Computed values

[HISS] CdMg3S2Te2 [Pm], (001) biaxial strain, ε = -1.5%: calculated E_g (direct) = 2.156 eV
[DFT-r2SCAN] calcium arsenide (Ca3As2) [P-3m1] (remark: doubtful: it relaxed to a cell whose proportions differ from the given one's by over 8%): calculated E_g (direct) = 2.039 eV
[DFT-HSE06] AlBP2 [P-4m2]: calculated E_g (direct) = 1.476 eV
[LAK] AlSiP [R3m], (11-20) biaxial strain, ε = +1.5%: calculated E_g (direct) = 2.554 eV
[evGW0@r2SCAN] Sn3SSe5 [R3], +1.2% [1-100]/[11-20] shear strain: calculated E_g (direct) = 1.672 eV [expt.: unstrained Sn3SSe5 (alloy, P-3m1): optical gap 1.41 eV (300 K, piezoreflectance)]
[DFT-r2SCAN] ScInAl2N4 [P2/m], (001) biaxial strain, ε = +2%: calculated E_g (direct) = 2.270 eV
[DFT-HSE06] TaNO [I41md], -4.5% biaxial strain in the (001) plane: calculated E_g (direct) = 3.412 eV [expt.: unstrained TaNO (C2/m): smallest direct gap 2.59 eV (powder, optical)]
[DFT-HSE06] MgZnPbSnS4 [P2/m]: calculated E_g (direct) = 0.769 eV
[DFT-r2SCAN] LiHgBiF6 [P3]: calculated E_g (direct) = 4.354 eV
[evGW0@r2SCAN] KLiHgSe2 [I-4m2]: calculated E_g (direct) = 1.723 eV
[DFT-HSE06] Mg2Ge2PBi3 [C2], +6.75% [001]/[010] shear strain: calculated E_g (direct) = 0.258 eV
[DFT-r2SCAN] LiBeAs [P4/nmm]: calculated E_g (direct) = 1.780 eV
[DFT-HSE06] CsLiSe [P4/nmm]: calculated E_g (direct) = 3.366 eV
[ωB97X] GaAl5P3As3 [P3m1]: calculated E_g (direct) = 6.912 eV
[DFT-HSE06] Li2BaP2 [I4/mmm]: calculated E_g (direct) = 0.911 eV
[HSE12s] TiPtSSe3 [Pm]: calculated E_g (direct) = 1.095 eV